Calculated properties

When rhombohedral ordered Ga₀.₅Al₁.₅O₃ (R3) is calculated with PBEsol, the theoretical widest band gap in the vicinity of the Fermi level is 4.773 eV and the theoretical energy of the lowest unoccupied state relative to the highest occupied state is 4.773 eV. Experiment gives Ga0.5Al1.5O3 (alloy, R-3c) a band gap of 7.88 eV (film, XPS energy-loss onset). We ran PBEsol on V_Ge (q = 0) (site 4 of 4) in rhombohedral Ge₄Si₃C (R3m) (32 atoms per supercell, pure elements as reference) and found that its E_form is 1.64 eV. We ran PW91 on orthorhombic rhodium iridium oxide RhIrO₄ (Cmmm) and found that its density of states within about 0.2 eV of the Fermi energy is 0.545 states/eV per atom. When CoNiAl2 (Pmm2) is calculated with PBEsol, the density of states within about 0.2 eV of the Fermi energy is 0.621 states/eV per atom and the ⟨vF⟩ is 3.104 10⁵ m/s. When Cu_Zn (site 1 of 3) in orthorhombic cadmium zinc oxide CdZn₅O₆ (Pmm2) (1 of 10 replaced) is calculated with PBE, the theoretical energy of the lowest unoccupied state relative to the highest occupied state is 0.000 eV. We ran SevenNet-0 (machine-learned potential) on the trigonal indium gallium antimonide In₂GaSb₃(11-20) surface (P3m1) (t_film = 6.8 Å) and found that its surface energy per unit area is 0.32 J m⁻². We ran PBEsol on monoclinic ordered MoSe₀.₅Te₁.₅ (P2₁/m) and found that its theoretical smallest direct gap is 0.864 eV. We ran LDA on the rock-salt SrO(1 1 0) surface (Fm-3m) (t_film = 5.4 Å) (remark: doubtful: it includes the strain energy of another functional's geometry) and found that its surface energy per unit area is 1.55 J m⁻². When Hf4TiN5 (I4/mmm) is calculated with r²SCAN, the density of states within about 0.4 eV of the Fermi energy is 0.327 states/eV per atom. When Ti_Si (site 1 of 2) in tetragonal ordered Hf₀.₅Zr₀.₅SiO₄ (I-4m2) (1 of 6 replaced) is calculated with LAK (remark: doubtful: it includes the strain energy of another functional's geometry), the substitutional energy is 0.15 eV. When the (111) surface of CaF2 (Fm-3m) (18.8 Å film) is calculated with r²SCAN+D4, the VBM depth below vacuum is 8.52 eV. As measured, CaF2 (Fm-3m) has an ionisation energy of 11.96 eV (printed as work function, counted from valence band top). When Te_Cr (q = 0) (6-fold site) in a sheet of VCr₂SeSTe₄ (simulation box of 27 atoms) is calculated with PBEsol (remark: not the ground state; doubtful), the out-of-plane distance between the outermost atoms is 3.937 angstrom, the average displacement of first-nearest-neighbor atoms away from the defect site is 0.228 angstrom and the maximum atomic displacement in the host lattice is 0.508 angstrom.